According to HISS, a (001) film of FeAs (about 9 Å thick) (remark: not the ground state) has a calculated band gap of 0.0 eV.
According to HSE03+SOC, the (100) surface of Y2Pt2Bi (space group P4/mbm) (3.9 Å film) has a calculated band gap of 0.0 eV.
According to MS-B86bl, a (110) film of Li2CdSb (about 7 Å thick, with Tl for the outermost Cd) has a calculated band gap of 0.0 eV.
According to HSE, the Al2 Cu1 Pt1 Ru2(0 1 0) surface (space group Cmmm) (12.6 Å thick layer) has a calculated band gap of 0.0 eV.
At the r²SCAN+SOC level, the Mg2 Pd4 Sn3(0 0 1) surface (space group C2/m) (9.1 Å thick layer) shows a calculated band gap of 0.0 eV.
At the DFT-LDA level, the In2 Ni1(0 1 0) surface (space group Fddd) (9.4 Å thick layer) shows a calculated band gap of 0.0 eV.
At the DFT-LDA level, At1 Br3 (space group Cmc2₁) shows a calculated band gap of 0.3 eV.
In experiments on bulk Al3 Mn1 (phase not stated), the band gap is 0 eV (metallic, no gap). At the HSE level, the Al3 Mn1(1 0 0) surface (space group P4₂/mnm) (6.2 Å thick layer) shows a calculated band gap of 0.0 eV.
At the HSE level, Ag3 Mg4 Rh2 (space group P-3m1) shows a calculated band gap of 0.0 eV.
At the HSE level, a film with its surfaces parallel to the (101) planes of tungsten digermanide (ca. 12 Å thick, outermost germanium exchanged for arsenic) shows a calculated band gap of 0.0 eV.
At the HSE level, Ga2 S2 Se1 (space group I4₁md) shows a calculated band gap of 3.5 eV.
At the r²SCAN level, the I5 K2 Mn1(1 0 0) surface (space group I4mm) (4.2 Å thick layer) shows a calculated band gap of 0.6 eV.
At the HSE12s level, NbSnS2Se2 (space group P-1) shows a calculated band gap of 0.0 eV.
At the HSE level, Ge3 Mo1 Si1 W1 (space group Cm) shows a calculated band gap of 0.0 eV.
According to HSEsol, a film with its surfaces parallel to the (101) planes of Ag1 Ti1 (~14 Å thick) has a calculated band gap of 0.0 eV.
At the MS1 level, O2 Zr3 (space group R-3c) shows a calculated band gap of 0.0 eV.
When bulk ZnTiO3 (R-3) is measured, the band gap is 3.1 eV. According to HISS, the (010) surface of ZnTiO3 (space group Cmc21) (13.7 Å film) has a calculated band gap of 4.8 eV.
According to HSE, the Hf2 Sc1 Zn9(1 0 0) surface (space group C2/m) (12.5 Å thick layer) has a calculated band gap of 0.0 eV.
At the HSE level, Sr2GeO4 (space group Fddd) shows a calculated band gap of 5.2 eV.
At the r²SCAN level, the Si6 Ta1 V1 W1(1 1 0) surface (space group Fmm2) (7.9 Å thick layer) shows a calculated band gap of 0.0 eV.
At the HSE level, Fe2 Ir1 Pt3 Rh3 (space group Cm) (remark: not the ground state) shows a calculated band gap of 0.0 eV.
At the HSE level, S1 Se1 Te1 Zn3 (space group Imm2) shows a calculated band gap of 2.0 eV.
In the lab, SiBiTe3 (R-3) shows a band gap of 0.25 eV (infrared absorption edge). According to r²SCAN+D3(BJ), SiBiTe3 (space group R-3) has a calculated band gap of 1.1 eV.
According to GGA-PBEsol, the Nb1 Pd1 Si1(0 1 0) surface (space group Pnma) (7.5 Å thick layer) has a calculated band gap of 0.0 eV.